- GaNi6Zr in P4/mmm: DFT-PBEsol E_form -0.38 eV atom⁻¹
- Ni5GaP in P4/mmm: r2SCAN+rVV10 electronic DOS in a window of about ±0.2 eV centered on the Fermi energy 0.165 states/eV per atom
- PbSiO3 (lead metasilicate) in P2/c: DFT-r2SCAN average volume per atom 15.0 A^3/atom [expt.: volume = 14.93 Å³/atom (diffraction)]
- CsLuO2 in R-3m: DFT-PBEsol (remark: without LO-TO splitting) maximum zone-center phonon frequency (no LO-TO splitting) 475 cm-1
- perovskite cadmium titanate in Pnma: DFT-PBEsol (remark: doubtful: two programs disagree under PBEsol) 193 nm extinction coefficient 1.240
- As2CaGeO8 in C2/m: AM05 average volume per atom 12.6 A^3/atom
- C8H6Te2 in P21/c: rVV10 incompressibility 13 GPa
- Sr3GeO in Pnma, +2.4% uniaxial strain along [010]: AM05 calculated minimum direct energy gap 0.245 eV
- Ir2Ni3 in I4/mmm: PET-OMat-S (machine-learned potential) shear modulus (VRH average) 110.4 GPa, polycrystalline Young's modulus (Hill) 287.2 GPa, C11 396.5 GPa, C12 163.5 GPa, C13 196.5 GPa, C33 276.4 GPa
- ordered MnSi0.5Ge0.5 in P21: DFT (LDA) electronic DOS in a window of about ±0.2 eV centered on the Fermi energy 0.825 states/eV per atom, electron spin polarization in an energy window around E_F -27.73 %, highest spin moment of any atom 0.958 μB
- B4V3 in Immm: HSEsol electronic DOS in a window of about ±0.2 eV centered on the Fermi energy 0.281 states/eV per atom
- Ag4In3 in I4/mmm, at 5 GPa: SOGGA average volume per atom 18.1 A^3/atom
- Ag3As2Na3 in R-3m: DFT-PBEsol shear modulus (VRH average) 13.52 GPa, polycrystalline Young's modulus (Hill) 35.94 GPa, C11 65.74 GPa, C12 21.41 GPa, C13 20.31 GPa
- CCa6Cl6Te in P4/mmm: DFT-r2SCAN average volume per atom 26.6 A^3/atom
- Fe2InSe2 in I4/mmm: revTPSS electronic DOS in a window of about ±0.2 eV centered on the Fermi energy 0.426 states/eV per atom, electron spin polarization in an energy window around E_F 36.31 %, highest spin moment of any atom 2.681 μB
- Ag2Co2In3Sb3 in P3m1: PBEsol+DMFT maximum long-time d-shell magnetic moment in the paramagnetic phase 0.181 μB, largest instantaneous d-shell magnetic moment 1.364 μB, quasiparticle mass renormalisation 1.233
- Se8WZr3 in R-3m: rVV10 (remark: without LO-TO splitting) maximum zone-center phonon frequency (no LO-TO splitting) 251 cm-1
- Al4Co2NiPt in Pmm2: optB88-vdW electronic DOS in a window of about ±0.2 eV centered on the Fermi energy 0.522 states/eV per atom, electron spin polarization in an energy window around E_F 2.47 %, highest spin moment of any atom 0.510 μB
- spinel cobalt ferrite, at 3 GPa: DFT-r2SCAN average volume per atom 10.6 A^3/atom
- AlMnRuZr in F-43m: DFT-PBEsol lowest optical phonon frequency at Γ (imaginary shown as negative) 191.7 cm-1
- BiSe3Si in R-3: PBEsol+D3 calculated band gap 0.77 eV
- CuLa3 in Pnma: PET-OMat-S (machine-learned potential) average volume per atom 31.2 A^3/atom
- CuDy2Ga in P4/mmm, -2.25% uniaxial strain along [001], other dimensions held: SevenNet-l3i5 (machine-learned potential) (remark: not the ground state) energy relative to the unstrained structure 3.361 meV atom⁻¹, uniaxial tensile stress (negative in compression) -2.252 GPa
- C24H20ClNO2Te2 in P-1: rVV10 (remark: doubtful) electron effective mass 7.93 m_0
- ilmenite-type magnesium titanate: DFT-HSE06 calculated band gap 5.34 eV [expt.: band gap = 3.7 eV (geikielite)]
- Ba4TeSI2 in P-1: DFT-r2SCAN density 4.974 g/cc, average nearest-neighbor distance ⟨d_NN⟩ 3.316 Å, cell parameter a 9.598 Å, b-axis length 9.635 Å, lattice constant c 9.731 Å
- K2AlF6 in P-3m1, at 15 GPa: DFT-r2SCAN ΔV/V_0 -19.69 %
- TiZrN2 in C2/m: DFT (LDA) electronic DOS in a window of about ±0.4 eV centered on the Fermi energy 0.368 states/eV per atom
- AuNb in P4/mmm, +1% biaxial strain in the (001) plane: DFT-PBEsol calculated band gap 0.00 eV
- PtSc6Te2 in P-62m: DFT-PBEsol average volume per atom 21.5 A^3/atom
- Sc3Ni2Hg in P4/mmm: DFT-PBEsol C33 142.7 GPa, C44 53.96 GPa, Hill-averaged Poisson ratio 0.314, v_L (polycrystal) 4.755 km s⁻¹, polycrystalline transverse sound velocity 2.476 km s⁻¹, Debye temperature (elastic) 320.5 K
- montroydite (mercuric oxide), -1.5% uniaxial strain along [100]: r2SCAN+rVV10 average volume per atom 16.1 A^3/atom [expt.: unstrained HgO (Pnma): volume = 16.07 Å³/atom (diffraction)]